Computed values

r2SCAN+rVV10 predicts that orthorhombic PTeCl9 (No. 46) has a volume per atom of 28 Å³/atom. When it is measured, the volume is 28.65 Å³/atom (diffraction).